Calculated properties

We ran r²SCAN on BaLu$_{2}$O$_{5}$Zn (No. 127) and found that its total magnetic moment per atom is 0.0 μB/atom.

When Mg$_{3}$Nd (No. 194) is calculated with GGA-PBE, the V/N is 26 Å^3/atom. Measurements on Mg3Nd (Fm-3m) find a volume of 25.23 Å³/atom (diffraction).

We ran r2SCANh on LaTiO3Br (C2/m) and found that its calculated E$_{gap}$ is 4.4 eV.

When Na$_{2}$O$_{3}$Si (No. 36) is calculated with r2SCAN+rVV10, the formation energy from the elements is -2.6 eV/atom. Measurements on Na2O3Si (Cmc21) find a formation enthalpy of -1520 kJ/mol (298 K).

When Cl$_{3}$CoTl (No. 194) is calculated with r2SCAN+rVV10, the total magnetic moment per atom is 0.0 μB/atom.

We ran r2SCAN+U on double perovskite Bi$_{2}$CrFeO$_{6}$ and found that its maximum on-site magnetic moment is 3.93 μ_B, its magnetisation μ$_{0M}$ is 0.19 T and its energetic preference for ferromagnetism over the lowest-lying alternative ordering is -29 meV per magnetic atom.

When Gd$_{2}$O$_{5}$Rb$_{3}$ (No. 6) is calculated with r²SCAN, the calculated density is 5.89 g/cm^3, the formation energy ΔE$_{cp}$ relative to the most competing phases is 27 meV atom⁻¹ and the cohesive energy E$_{c}$ is 4.94 eV/atom.

We ran r²SCAN on CmCuPO (No. 129) and found that its formation energy from the elements is -1.8 eV/atom.

When Ba(CN)2 (R-3m) is calculated with r²SCAN, the calculated direct band gap is 4.66 eV.

When AcFeMnO$_{6}$Sr (No. 216) is calculated with r2SCAN+U, the calculated direct band gap is 2.01 eV.

We ran r2SCAN+U, with Eu²⁺ and U = 5 eV on Zn2EuSb2 (P-3m1, trigonal) (U: 5, valence: 2) and found that its top of the occupied 4f states (r2SCAN+U) is -1.8 eV and its lowest empty 4f level in r2SCAN+U is 8.7 eV.

We ran PBE force theorem, Monte Carlo on Co$_{3}$Fe$_{2}$Y (No. 191) (transition: Curie) and found that its Curie temperature from the magnetic force theorem is 1363 K.

We ran r2SCAN+U on Be$_{2}$CrF$_{6}$ (No. 2) and found that its calculated E$_{gap}$ is 3.5 eV.

We ran GGA-PBE on O$_{7}$P$_{2}$V (No. 2) and found that its total magnetic moment per atom is 0.1 μB/atom.

We ran r²SCAN on CrNi3B5 (Cmcm) (no spin) and found that its calculated density is 6.73 g/cm^3, its cohesive energy E$_{c}$ is 5.63 eV/atom and its DOS(E$_{F}$) is 0.37 per eV per atom.

We ran r2SCAN (on a learned potential's structures, which DFT didn't relax again where its forces were small, with any size correction from that potential's own relaxations) on Na2CdS2 (Pbcn) (ion: Na, by: vacancy, directions: 1) and found that its Na vacancy migration barrier is 0.03 eV.

When CoCs$_{2}$F$_{6}$Pd (No. 123) is calculated with r2SCAN+U, the maximum on-site magnetic moment is 2.63 μ_B, the magnetisation μ$_{0M}$ is 0.00 T and the energetic preference for ferromagnetism over the lowest-lying alternative ordering is -180 meV per magnetic atom.

When KO$_{4}$PbV (No. 40) is calculated with r²SCAN, the calculated density is 5.02 g/cm^3, the formation energy ΔE$_{cp}$ relative to the most competing phases is 41 meV atom⁻¹ and the cohesive energy E$_{c}$ is 5.00 eV/atom.

When B$_{2}$Pt$_{3}$Sr (No. 191) is calculated with r²SCAN, the V/N is 14 Å^3/atom.

We ran HSEsol on GaNaS$_{4}$Si (No. 23) and found that its V/N is 23 Å^3/atom.

We ran GGA-PBE on Br$_{4}$ClLuRb$_{2}$ (No. 123) and found that its calculated E$_{gap}$ is 4.0 eV.

We ran r²SCAN on C$_{2}$HfW (No. 194) (no spin) and found that its formation energy from the elements is -0.6 eV/atom.

When NdTaO4 (Cmc21) is calculated with r2SCAN+rVV10, the B$_{0}$ is 143 GPa.

We ran r²SCAN on CuFMnO$_{3}$ (No. 74) and found that its calculated density is 5.41 g/cm^3, its formation energy ΔE$_{cp}$ relative to the most competing phases is 103 meV atom⁻¹, its cohesive energy E$_{c}$ is 4.24 eV/atom and its DOS(E$_{F}$) is 0.08 per eV per atom.